First-principles data

## AlB2-type CrB2 (P6/mmm), +2% biaxial strain in the (0001) plane
PBEsol results
calculated band gap: 0.00 eV
experimental value: unstrained CrB2 (P6/mmm): band gap 0 eV (a metal, no gap)

## MnAg$_{2}$Sn (No. 225)
optB86b-vdW+SOC results
calculated band gap: 0.00 eV

## Fe$_{6}$GaGe (No. 123)
rSCAN results
calculated band gap: 0.00 eV

## Ca3WO6 (P21/c), +0.5% biaxial strain in the (100) plane
Hartree-Fock results
calculated band gap: 12.95 eV
experimental value: unstrained Ca3WO6 (P21/c): band gap 3.6 eV (powder, diffuse reflectance)

## PtHgF6 (R-3)
PBE0 results
calculated band gap: 4.52 eV

## Tl2ZnF4 (I4/mmm), +2% biaxial strain in the (001) plane, other dimensions held
HSEsol results
calculated band gap: 4.92 eV

## C9H7As3 (P-1), at 4 GPa
r²SCAN+D3(BJ) results
calculated band gap: 0.47 eV

## In$_{6}$GaAlN$_{8}$ (No. 156), biaxially strained by +2.4% in the (0001) plane
HSE06@PBE results
calculated band gap: 1.12 eV

## La$_{4}$PSe$_{3}$ (No. 139), biaxially strained by +1.5% in the (001) plane
r²SCAN+D3(BJ)-ATM results
calculated band gap: 0.00 eV

## BaMnOsO6 (P-31m)
TASK results
calculated band gap: 0.00 eV

## Ag2SnSSe2 (Cmc21)
B3PW91 results
calculated band gap: 1.25 eV

## GaAl$_{3}$BN$_{5}$ (No. 160), lattice parameters set to InAl$_{3}$BN$_{5}$ values
HSE06 results
calculated band gap: 3.68 eV

## C4O2Se4 (P21/c)
DD-RSH-CAM+SOC results
calculated band gap: 4.58 eV

## Sn$_{2}$VMo$_{2}$Te$_{10}$ (No. 164)
HSE06 results
calculated band gap: 0.00 eV

## CH$_{7}$N$_{7}$O$_{4}$ (No. 7), at 4 GPa
HSE06+D3(BJ) results
calculated band gap: 3.32 eV

## Mg5CoS6 (C2/m)
PBEsol results
calculated band gap: 0.00 eV

## TaCo2 (Fd-3m), -4.5% uniaxial strain along [111]
HSE06 results
calculated band gap: 0.00 eV

## STe$_{2}$ (No. 42)
HSE06+D3(BJ) results
calculated band gap: 0.00 eV

## 8H-carborundum, biaxially strained by -2.4% in the (11-20) plane
DD-PBE0 results
calculated band gap: 2.35 eV
experimental value: unstrained SiC (8H, P63mc): band gap 2.86 eV (indirect, exciton gap)

## Ta$_{2}$NbWSe$_{8}$ (No. 25)
PBEsol results
calculated band gap: 0.00 eV

## hexagonal chromium disilicide, [11-20] axis strained uniaxially by -1%
SCAN+rVV10 results
calculated band gap: 0.65 eV
experimental value: unstrained CrSi2 (C40, P6222): band gap 0.35 eV (thermal gap, resistivity and Hall effect)

## PbMgSSe (No. 160), at 6 GPa
revTPSS results
calculated band gap: 0.00 eV

## PbGeSeO$_{6}$ (No. 149), [0001] axis strained uniaxially by -0.75%
HSE06 results
calculated band gap: 3.30 eV

## LiCu$_{3}$ZrTe$_{4}$ (No. 215), strained +3.6% in shear between [001] and [110]
AM05 results
calculated band gap: 1.32 eV